compound	space group	case	experiment	method	remark	result
NaScO2	R-3m	substitutional Sr impurity at the Na site (SrNa), biaxial ε∥ = +4.5% on (0001), doping level 1/7	-	GGA-PBEsol	-	cell length a 3.292 Å; unit-cell edge length c 16.12 Å; average nearest-neighbor distance at the 6-coordinate dopant site 2.487 Å; ΔV_atom/V_atom 1.435 %
ordered Ge0.25Si0.75	C2/m	-	-	DFT-LDA	-	cell length a 12.79 Å; lattice constant b 3.864 Å; unit-cell edge length c 6.683 Å; conventional unit cell angle β 100.0 degrees
ordered Sn0.5Si0.5O2	P2	-	-	GGA-PBEsol	-	cell length a 5.752 Å; lattice constant b 4.985 Å; unit-cell edge length c 9.318 Å
aluminum orthophosphate	I-4	substitutional Si impurity at the Al site (SiAl), biaxial ε∥ = -1% on (001), doping level 1/8	-	GGA-PBEsol	-	cell length a 4.986 Å; unit-cell edge length c 7.411 Å; average nearest-neighbor distance at the 4-coordinate dopant site 1.639 Å; ΔV_atom/V_atom -0.405 %
NaAg2	Fd-3m	-	a = 7.943 Å (powder X-ray diffraction)	GGA-PBE	-	cell length a 8.020 Å
AgCuIn4	I422	substitutional Ni impurity at the Ag site (NiAg), 1 out of 4	-	GGA-PBE	-	cell length a 6.810 Å; unit-cell edge length c 5.514 Å; average nearest-neighbor distance at the 10-coordinate dopant site 2.783 Å; ΔV_atom/V_atom -2.649 %
ordered W0.25Mo0.75Se0.25Te1.75	Pm	-	-	PBE+D3(BJ)	-	cell length a 6.237 Å; lattice constant b 3.436 Å; unit-cell edge length c 13.26 Å; crystal density 8.444 g cm⁻³; average nearest-neighbor distance 2.702 Å; conventional unit cell angle β 92.55 degrees
hexagonal lithium zinc antimonide	P6_3mc	-	a = 4.42 Å	GGA-PBEsol	-	cell length a 4.398 Å; unit-cell edge length c 7.099 Å
ordered ZnSe0.8Te0.2	R3m	substitutional Al impurity at the Zn site (AlZn) (site 4 of 5), x_Al = 20%	-	DFT-LDA	-	cell length a 4.110 Å; unit-cell edge length c 47.94 Å; average nearest-neighbor distance at the 4-coordinate dopant site 2.446 Å; ΔV_atom/V_atom 2.755 %
Al3AsSb2	P3m1	substitutional Ge impurity at the Sb site (GeSb) (site 3 of 4), 1 out of 12	-	GGA-PBEsol	-	cell length a 4.203 Å; unit-cell edge length c 20.97 Å; average nearest-neighbor distance at the 4-coordinate dopant site 2.450 Å; ΔV_atom/V_atom -1.396 %
Ba2SnTiO6	Fm-3m	Hf substituting for Sn, 1 in 4	-	r²SCAN	-	cell length a 8.138 Å; average nearest-neighbor distance at the 6-coordinate dopant site 2.082 Å; ΔV_atom/V_atom 0.220 %
ordered Si0.5Ge0.5	Pmma	substitutional Ta impurity at the Si site (TaSi), 1 out of 16	-	GGA-PBEsol	-	cell length a 3.949 Å; lattice constant b 3.946 Å; unit-cell edge length c 5.582 Å; average nearest-neighbor distance at the 4-coordinate dopant site 2.508 Å; ΔV_atom/V_atom 1.432 %
ordered Hf0.2Zr0.8O2	I4/mmm	-	-	GGA-PBEsol	-	cell length a 3.576 Å; unit-cell edge length c 25.29 Å
Ta6SnPb	Pm-3	substitutional Ge impurity at the Pb site (GePb), 1 out of 4	-	GGA-PBEsol	-	cell length a 5.264 Å; average nearest-neighbor distance at the 12-coordinate dopant site 2.856 Å; ΔV_atom/V_atom -1.201 %
VSe	-	(11-20) film, about 7 Å thick	-	GGA-PBEsol	not the ground state	cell length a 5.776 Å; lattice constant b 6.339 Å; average nearest-neighbor distance 2.470 Å; thickness excluding van der Waals radii 5.975 Å
CoNiB	Fmmm	under -2.4% of biaxial strain in the (100) plane ({001} on the underlying tetragonal axes)	-	GGA-PBEsol	-	cell length a 4.244 Å; lattice constant b 6.768 Å; unit-cell edge length c 6.819 Å
h-TiAl2	-	-	a = 3.959, b = 12.094 Å (diffraction, on the paper's own axes); TiAl2 (I41/amd): density 3.512 g/cm³ (X-ray density)	GGA-PBEsol	-	cell length a 3.900 Å; lattice constant b 12.05 Å; unit-cell edge length c 3.972 Å; crystal density 3.622 g cm⁻³; average nearest-neighbor distance 2.710 Å; shortest interatomic distance 2.695 Å